1. ZrIrNiSi2 (I-4m2): SevenNet-0 (machine-learned potential) bulk modulus 188 GPa
2. palladium diantimonide (Pnnm): LDA (VWN) density of states within about 0.2 eV of the Fermi level 0.392 states/eV per atom
3. Cd5SSe3Te (R3m), under uniaxial strain of -2.4% in the [11-20] direction: r2SCAN energy relative to the unstrained cell 2.396 meV/atom, uniaxial stress, positive in tension -1.096 GPa
4. ZrVCu2Ge4 (P4mm): HSE12 calculated band gap 0.00 eV
5. V6RhSi (Pm-3): PBEsol bulk modulus 222 GPa
6. LiHfPtIn (F-43m): r2SCAN electron effective mass 1.26 electron masses
7. MgLaCu2Ge2 (P-3m1): r2SCAN resistivity times mean free path, ρλ (along c) 14.81 10⁻¹⁶ Ω m²
8. AlSb (F-43m), +1.5% biaxial strain in the (110) plane: DD-PBE0 calculated smallest direct gap 1.699 eV; vs experiment: unstrained AlSb (F-43m): smallest direct gap = 2.3 eV
9. ZrRhPtPd (Pmmm): r2SCAN density 13.05 g/cm³, mean distance to the nearest neighbour 2.792 Å, lattice constant a 3.937 Å, lattice constant b 3.958 Å, lattice constant c 4.046 Å, mean distance from the Zr site to its 12 nearest neighbours 2.815 Å
10. SrSn5 (P6/mmm): SOGGA11 (remark: doubtful) density of states within about 0.2 eV of the Fermi level 0.514 states/eV per atom
11. Gd4O4SeS (C2/m): PBEsol+U magnetic moment 2.80 μB per atom
12. SnHg4Se5 (I-4): LDA hole mass (harmonic mean over directions) 1.592 m_e
13. TaAlRu4 (F-43m): r2SCAN density 11.26 g/cm³, mean distance to the nearest neighbour 2.651 Å, lattice constant a 7.121 Å, mean distance from the Ru site to its 6 nearest neighbours 2.518 Å
14. MoAu5 (Cmmm): AM05 (remark: not the ground state) density of states within about 0.2 eV of the Fermi level 0.802 states/eV per atom, spin polarisation near the Fermi level -13.53 %, largest spin moment on one atom 1.632 μB
15. HfPtNiZn (F-43m), (111) plane strained biaxially by +2%, remaining dimensions unchanged: PET-OMat-S (machine-learned potential) lowest optical phonon at the zone centre (negative if imaginary) 76.01 cm⁻¹
16. Ba2SrAs2 (P-3m1): PET-MAD-S 1.6 (machine-learned potential) volume 36.7 Å³ per atom
17. ZnN2 (C2/m), fixed HgN2 cell: HISS calculated band gap 0.68 eV
18. MgPb3S4 (C2/m): r2SCAN volume 24.5 Å³ per atom
19. LuSbO4 (I41/a): HISS (remark: doubtful: the cell is unstable against strain in DFT) elastic constant C44 42.65 GPa, Poisson's ratio (Hill average) 0.357, longitudinal speed of sound in a polycrystal 5.229 km/s, transverse speed of sound in a polycrystal 2.465 km/s, elastic Debye temperature 361.1 K
20. TiRuAl2 (P4/mmm): r2SCAN density 5.681 g/cm³, mean distance to the nearest neighbour 2.616 Å, lattice constant a 2.996 Å, lattice constant c 6.607 Å, mean distance from the Ru site to its 12 nearest neighbours 2.691 Å
21. C15 Laves phase TaV2, -3% axial strain along [110] at fixed cross-section: r2SCAN+SOC calculated band gap 0.00 eV; vs experiment: unstrained TaV2 (C-15, Fd-3m): band gap = 0 eV (a metal, no gap)
22. IrAl5 (Pmmm), (010) plane strained biaxially by +2.4%, remaining dimensions unchanged: r2SCAN mean distance to the nearest neighbour 2.700 Å, shortest distance from Ir to its first shell of neighbours 2.724 Å, longest distance from Ir to its first shell of neighbours 2.930 Å
23. RbNaMg2As2 (P4mm): MACE-MPA-0 (machine-learned potential) bulk modulus 21 GPa
24. Cd3Se2Te (P3m1), (0001) plane strained biaxially by +3%, remaining dimensions unchanged: bond-order (force field) lowest optical phonon at the zone centre (negative if imaginary) 26.70 cm⁻¹
25. CdHgZn2Se4 (Cm), -2% uniaxial strain along [100]: PET-MAD-S 1.6+D3(BJ) (machine-learned potential) (remark: without LO-TO splitting) highest zone-center phonon 213 cm⁻¹
26. In3Ga2Tl2P7 (R3m): PBEsol calculated band gap 0.00 eV
27. CaCu5 (F-43m): PBEsol formation energy -0.03 eV per atom
28. CdPb3Se3Te (R3m): LDA hole mass (harmonic mean over directions) 0.399 m_e
29. LaAg3Zn (Cm): PBEsol density of states within about 0.2 eV of the Fermi level 0.497 states/eV per atom, shear modulus (Hill average) 14.49 GPa, Young's modulus (Hill average) 40.97 GPa, Drude plasma energy (mean over directions) 4.270 eV, resistivity times mean free path, ρλ (mean over directions) 15.33 10⁻¹⁶ Ω m², Poisson's ratio (Hill average) 0.413
30. AlGa2PAs2 (I-4m2): TPSSh calculated smallest direct gap 2.080 eV
31. K2Ag2Cd2SeS3 (P1): PBEsol mean electronic relative permittivity 5.174, long-wavelength refractive index (mean over directions) 2.275
32. Nb3AuN (Pm-3m): PBEsol Drude plasma energy (mean over directions) 4.700 eV, resistivity times mean free path, ρλ (mean over directions) 8.419 10⁻¹⁶ Ω m², Poisson's ratio (Hill average) 0.320, longitudinal speed of sound in a polycrystal 5.819 km/s, transverse speed of sound in a polycrystal 2.995 km/s, elastic Debye temperature 405.4 K